L12 Au3Pt; DFT (PBEsol); mean atomic volume 16.5 Å3/atom
β-BFe in Pnma; DFT (PBEsol); mean atomic volume 7.8 Å3/atom [experiment: volume 8.23 Å³/atom (300 K, diffraction)]
silver gold fluoride (AgAuF4) in I4/mcm; PET-MAD-S 1.6 (machine-learned potential); mean atomic volume 14.8 Å3/atom [experiment: volume 15.12 Å³/atom (diffraction)]
lithium silver gold fluoride (Li3AgAuF5) in Imm2; PET-MAD-S 1.6 (machine-learned potential); mean atomic volume 10.7 Å3/atom
lead ruthenium oxide (PbRuO4) in P-421m; DFT (PBEsol); mean atomic volume 12.4 Å3/atom
zirconium titanium niobium nitride (ZrTiNbN3) in Imm2; DFT (r2SCAN); mean atomic volume 10.8 Å3/atom
F3I in Cmc21; DFT (LDA) (remark: doubtful); mean atomic volume 15.6 Å3/atom
cobalt manganese tungsten phosphide (Co2MnWP2) in Pmn21; MACE-MPA-0 (machine-learned potential); mean atomic volume 11.6 Å3/atom
antiperovskite CInSc3 in Pm-3m; DFT (r2SCAN); mean atomic volume 18.7 Å3/atom
ordered GaP0.4As0.6 in Imm2; PET-OMAD-S+D3(BJ) (machine-learned potential); mean atomic volume 21.0 Å3/atom
ordered Al0.25In0.75 in I4/mmm; PET-OMAD-S (machine-learned potential) (remark: doubtful: it relaxed to a cell whose proportions differ from the given one's by over 8%); mean atomic volume 23.5 Å3/atom
sodium indium cobalt oxide (Na3In2CoO6) in C2/m; PET-MAD-S 1.6 (machine-learned potential); mean atomic volume 11.3 Å3/atom
Ga6Te2SSe3 in P321; PET-OMAD-S+D3(BJ) (machine-learned potential); mean atomic volume 24.2 Å3/atom
tin magnesium selenide (SnMgSe2) in R-3m; DFT (PBE); mean atomic volume 24.6 Å3/atom
orthorhombic CaO3Zr; DFT (PBE); mean atomic volume 13.2 Å3/atom [experiment: volume 12.87 Å³/atom (diffraction)]
Gd-Li compound GdLi in Pm-3m; MACE-MPA-0 (machine-learned potential); mean atomic volume 26.1 Å3/atom
calcite-type CFeO3; DFT (PBE); mean atomic volume 9.9 Å3/atom [experiment: volume 9.77 Å³/atom (diffraction)]
Ta-Ni compound TaNi3 in Pmmn; DFT (PBE); mean atomic volume 12.4 Å3/atom [experiment: volume 12.22 Å³/atom (diffraction)]
W-Ta compound W2Ta in P-3m1; PET-MAD-S 1.6 (machine-learned potential); mean atomic volume 16.5 Å3/atom
AlBN2 in R3m; DFT (PBE); mean atomic volume 8.3 Å3/atom
CdZn3O4 in Amm2; DFT (LDA); mean atomic volume 13.1 Å3/atom
ordered Si0.5Ge0.5 in Ama2; DFT (PBEsol); mean atomic volume 21.3 Å3/atom
YSc2N3 in C2/m; DFT (r2SCAN); mean atomic volume 12.6 Å3/atom
Ge4N8SiSn in R3m; DFT (PBEsol); mean atomic volume 10.2 Å3/atom